Simulation summary

| Formula | Space group | System | Functional | Remark | Result | expt. |
|---|---|---|---|---|---|---|
| cobalt nickel aluminum silicide (CoNiAlSi2) | Pm, No. 6 | - | SevenNet-0 (machine-learned potential) | - | V/N 12.7 Å^3/atom | - |
| platinum bismuth antimonide (Pt16BiSb) | C2/m, No. 12 | - | GFN1-xTB (tight binding) | - | V/N 17.0 Å^3/atom | - |
| La6UO12 | R-3 | +1.5% biaxial strain in the (0001) plane | LDA+SOC | - | energy relative to the unstrained structure 5.770 meV/atom; average in-plane stress (tensile positive) 3.771 GPa | - |
| BiSbTe3 | - | atomically thin sheet | DFT-PBEsol | - | IP 5.13 eV | - |
| lead cadmium tin telluride (Pb2CdSnTe4) | R3m, No. 160 | ε_[0001] = -1%, uniaxial | DFT-r2SCAN | - | calculated lowest direct band-gap energy E_dir 0.829 eV | - |
| La2PtNi3 | R-3m | - | WC | - | V/N 16.9 Å^3/atom | - |
| InAl5As3P3 | P3m1 | -1.5% uniaxial strain along [11-20] | DFT-PBEsol | - | electron band mass 0.33 m_0 | - |
| uranium copper phosphide (UCuP2) | I4/mmm, No. 139 | +3% isotropic strain within the (001) plane | HSE12s | - | magnetic moment 0.50 μ_B/atom | UCuP2 (I4/mmm): net moment = 0.245 μB/atom (by magnetic measurements, on a single crystal) |
| rock-salt indium nitride | - | - | DFT-PBEsol | - | V/N 12.6 Å^3/atom | InN (P63mc): volume = 15.39 Å³/atom (diffraction) |
| hafnium titanium chromium nitride (HfTi2Cr2N5) | R3m, No. 160 | R3m-ordered, unlike-pair fraction 30% | DFT-PBEsol | not the ground state | V/N 9.4 Å^3/atom | - |
| tantalum pentoxide | Cmmm, No. 65 | shear strain of +1.8% between the [001] and [100] directions | DFT-HSE06 | - | calculated lowest direct band-gap energy E_dir 4.265 eV; energy relative to the unstrained structure 0.956 meV/atom; shearing stress 1.227 GPa | unstrained Ta2O5 (Amm2): band gap = 4.0 eV (powder, diffuse reflectance) |
| selenium dioxide | Pmc21, No. 26 | at p = 4 GPa | HSE06+D3 | - | V/N 12.9 Å^3/atom | SeO2 (P42/mbc) at ambient pressure: volume = 14.58 Å³/atom (139 K, diffraction) |
| SrZrTeO6 | P312, No. 149 | - | DD-r²SCANH | - | calculated lowest direct band-gap energy E_dir 6.059 eV | - |
| NiAgPd2In2 intermetallic | P3m1, No. 156 | lattice fixed to that of NiAgCu2In2 | rMS-RPBEl | - | calculated band gap Eg 0.00 eV | - |
| cesium sodium gold antimonide (Cs3NaAu2Sb2) | Pm, No. 6 | - | DSH | - | calculated band gap Eg 1.63 eV | - |
| Ni3GaC | Pm-3m | - | RPA@r²SCAN | - | ΔEf -0.04 eV atom⁻¹ | - |